Calculated properties

BaCu2GeSe4 (space group P3121)
functional: DD-r2SCANH with spin-orbit coupling
theoretical energy band gap: 1.57 eV
lab value: optical gap 1.91 eV (at an unstated temperature)

orthorhombic Ba2Sn intermetallic (space group Pnma, No. 62)
functional: G0W0 with spin-orbit coupling
theoretical energy band gap: 0.41 eV

orthorhombic InSiAs (space group Imm2, No. 44)
functional: HSE06
theoretical energy band gap: 1.17 eV

orthorhombic TiY2O5
functional: r²SCAN
theoretical energy band gap: 3.86 eV

monoclinic TlHP2O7 (space group P21/c, No. 14)
functional: HSE06
theoretical energy band gap: 4.25 eV

tetragonal Ga5AgSe4S4 (space group P-42m, No. 111)
functional: HSE06
theoretical energy band gap: 1.49 eV

CaAg2Ge2 (space group I4/mmm)
functional: r²SCAN
theoretical energy band gap: 0.00 eV

rhombohedral Ba2PrTaO6 (barium praseodymium tantalum oxide) (space group R-3, No. 148)
functional: HSE06
remark: 4f levels left out
theoretical energy band gap: 5.07 eV